Formula; Space group; Functional; Remark; E_f [eV atom⁻¹]; experimental value
RhIrCa2N2; Pmmm; PET-OMat-S (machine-learned potential); -; -0.67; -
SbOCl; P4/nmm; rev-vdW-DF2; -; -1.35; SbOCl (P21/c): formation enthalpy -374 kJ/mol
Zn2Ge2PAs3; C2; HSE; -; -0.25; -
PtCr5; Cmmm; AM05; doubtful: it includes the strain energy of another functional's geometry; 0.09; -